Simulation summary

compound & symmetry & case & functional & calculated minimum direct energy gap [eV] & experimental value \\
\hline
AlB$_2$N$_3$ & Cm & - & rev-vdW-DF2 & 3.305 & - \\
Zn$_3$Cs$_2$N$_2$Se & P6/mmm & - & LDA & 0.280 & - \\
cubic boron phosphide & - & - & PBEsol & 3.374 & BP (F-43m): smallest direct gap = 4.25 eV (film, photo- and electroreflectance) \\
Mg2Si & Fm-3m & on the lattice of Mg2Ge & HSE06 & 2.286 & unstrained Mg2Si (Fm-3m): smallest direct gap = 2.17 eV \\
Ga$_2$AlIn$_3$S$_3$Se$_3$ & Cm & - & r2SCAN+D3(BJ) & 1.284 & - \\
ordered W$_{0.75}$Mo$_{0.25}$S$_2$ & P$\bar{6}$m2 & - & LDA & 1.454 & W0.75Mo0.25S2 (alloy, P63/mmc): band gap = 2.27 eV (1 layer, 300 K, scanning tunnelling spectroscopy) \\
demicheleite-(Cl) (bismuth sulfochloride) & Pnma & +4.5% uniaxial deformation along [001] & HSE06@PBE & 2.642 & unstrained BiSCl (Pnma): band gap = 1.9 eV (powder) \\
Sr$_2$OI$_2$ & Ibam & biaxial ε$_∥$ = +1%, (100) plane & HSE06@PBE & 4.361 & - \\
ordered Si$_{0.5}$Ge$_{0.5}$O$_2$ & Cmmm & - & GW (G0W0@LDA) & 5.042 & - \\
antifluorite sodium oxide & - & - & GW (G0W0@LDA) & 3.861 & - \\
PtSSe & - & sheet, on the lattice of SnSSe & HSE06@PBE & 1.998 & - \\
ordered Ge$_{0.25}$Si$_{0.75}$ & Pmn2$_1$ & - & PBEsol & 0.513 & - \\
GaB$_3$N$_3$As & Pmm2 & - & PBE+D3(BJ) & 0.744 & - \\
GeSi$_2$O$_6$ & C222 & uniaxial [010] strain of +3%, laterally clamped & HSE06@PBE & 6.219 & - \\
InGa3Se3S & P3m1 & - & PBE0+D3(BJ)-ATM & 2.020 & - \\
ordered Ga$_{0.5}$Al$_{0.5}$N & P3m1 & -2.4% (10$\bar{1}$0) biaxial strain, out-of-plane dimension fixed & PBE & 2.910 & - \\
Ge3Si3N8 & P-6 & -2% biaxial strain in the (0001) plane & HSE06@PBE & 5.007 & - \\
tetragonal hafnium oxide & - & biaxial ε$_∥$ = -1%, (001) plane & GW (G0W0@PBE) & 6.232 & unstrained HfO2 (phase not stated): smallest direct gap = 5.9 eV \\
tantalum pentoxide (Ta$_2$O$_5$) & Cmmm & - & AM05 & 2.736 & Ta2O5 (Amm2): band gap = 4.0 eV (powder, diffuse reflectance) \\
scandium tantalate (ScTaO$_4$) & P$\bar{1}$ & +1.5% uniaxial deformation along [100] & LAK & 4.163 & - \\
hafnium tetrachloride (HfCl$_4$) & P2/c & biaxial ε$_∥$ = -0.75%, (001) plane & PBE0@PBE & 6.234 & - \\
ordered Mg$_{0.25}$Zn$_{0.75}$O & P3m1 & -3% uniaxial deformation along [0001] & PBE0@PBE & 3.797 & Mg0.25Zn0.75O (alloy, wurtzite, P63mc): band gap = 3.8 eV (film, 300 K, optical absorption) \\
ordered Hf$_{0.5}$Zr$_{0.5}$S$_2$ & P$\bar{3}$m1 & biaxial ε$_∥$ = +3%, (0001) plane & PBE+D3(BJ) & 1.244 & - \\
lithium hydroxide (LiOH) & P4/nmm & biaxial ε$_∥$ = -2%, (001) plane & r2SCAN+D4 & 5.025 & - \\
rutile germanium dioxide & - & - & PBE & 0.923 & band gap = 4.6 eV (rutile) \\
WHfSi2O8 & Imm2 & -1% biaxial strain in the (001) plane & PBEsol & 0.300 & - \\
ordered Zr$_{0.25}$Hf$_{0.75}$O$_2$ & Cmmm & - & PBE+U & 3.817 & - \\
Ga4PAs3 & Pm & - & PBE+D3(BJ) & 0.651 & Ga4PAs3 (alloy, F-43m): band gap = 1.72 eV (film, photoluminescence) \\
ordered Mg$_{0.4}$Zn$_{0.6}$O & Imm2 & biaxial ε$_∥$ = -1.5%, (010) plane & PBEsol & 1.360 & Mg0.4Zn0.6O (alloy, wurtzite, P63mc): optical gap = 4.35 eV (film, 298 K, direct-gap plot, excitonic edge, barrier layer, optical transmittance) \\
InAlAsSb & Pmm2 & -0.75% biaxial strain in the (100) plane & HSE06 & 0.818 & - \\
SnHfSr$_2$O$_6$ & P4/mmm & - & B3LYP & 5.849 & - \\
GeBi$_2$Te$_4$ & - & two-dimensional crystal, +1% uniaxial strain along the shortest lattice vector & PBEsol & 0.505 & - \\